Simulation summary

Q: What does DFT-r2SCAN give for TiPt3 (C2/m)?
A: The volume is 15.1 Å³/atom.
Measurements on TiPt3 (P-3m1) find a volume of 14.61 Å³/atom (diffraction).

Q: What does r2SCAN give for GaN–AlN alloy (15% AlN) doped with Mg to 10^15.8 cm⁻³, grown at 1250 °C, anion share 0.9 and a hydrogen partial pressure of 10^−2 bar, with a post-growth anneal at 800 °C (remark: hydrogen from H2 or its compound with the anion, whichever gives it the lower chemical potential)?
A: The Fermi level at 300 K is 0.262 eV and the acceptor level is 0.231 eV.

Task: estimate the DFT-PBE result for the (100) facet of Pt$_2$Be intermetallic (I4/mcm).
Answer: surface energy 1.67 J/m2

Task: estimate the DFT-r2SCAN result for zirconium manganese phosphide (ZrMnP) (Pnma).
Answer: density 6.62 g/cm³, energy above competing phases -58 meV/atom, cohesive energy 5.20 eV/atom and states at Fermi level 0.27 per eV per atom

Task: estimate the DFT-r2SCAN result for iron nickel silicide (Fe$_2$Ni$_5$Si) (P4/mmm).
Answer: net magnetic moment 1.00 μB/atom

Q: What does DFT-r2SCAN give for cesium calcium chloride (Cs$_3$CaCl$_5$) (I4/mcm)?
A: The net magnetic moment is 0.00 μB/atom.

Task: estimate the HSE (32% exact exchange) result for Al$_{40}$Ga$_5$In$_2$B$_1$N$_{48}$:O.
Answer: energy over the unstrained binaries 71 meV per cation

Q: What does r2SCAN+rVV10 give for the PbTi(BO$_3$)$_2$(0001) surface (R$\bar{3}$) (same orientation, cut at a different position) (remark: may be polar)?
A: The surface energy is 1.71 J/m2.

Q: What does DFT-r2SCAN give for HfNF (Fmmm)?
A: The density is 8.77 g/cm³, the energy above competing phases is -52 meV/atom and the cohesive energy is 6.85 eV/atom.

Task: estimate the DFT-r2SCAN result for InSe monolayer with 3 extra O and 1 extra Se (model 851793).
Answer: energy from the start -0.40 eV

Task: estimate the DFT-r2SCAN result for B2 ZrNi (NM calculation).
Answer: formation energy -0.32 eV/atom
As measured, ZrNi (Cmcm) has a formation enthalpy of -101 kJ/mol (298 K, direct synthesis calorimetry).

Task: estimate the r2SCAN+rVV10 result for Ba2CuO2Br (Pmmn).
Answer: volume 25.4 Å³/atom
As measured, Ba2CuO2Br (R-3m) has a volume of 25.94 Å³/atom (diffraction).

Task: estimate the r2SCAN+rVV10 result for the Ba(OH)$_2$(100) surface (Pnma).
Answer: ionization energy 5.06 eV

Q: What does r2SCAN+rVV10, against HSE06's band edges give for interstitial H (H$_{i}$) in cesium aluminum sulfide (CsAlS$_2$) (C2/c)?
A: The interstitial hydrogen's donor level below the conduction-band bottom is 2.30 eV, the defect's acceptor level, above the valence-band top is 2.37 eV and the defect's deepest level, from the nearer band edge is 2.30 eV.

Task: estimate the DFT-r2SCAN result for cubic double perovskite Ba$_2$ZnUO$_6$.
Answer: volume 14.8 Å³/atom

Task: estimate the r2SCAN+rVV10 result for fluorite CeO$_2$.
Answer: density 7.17 g/cm³ and cohesive energy 7.12 eV/atom
Experimentally, it has a density of 7.3 g/cm³ (cubic).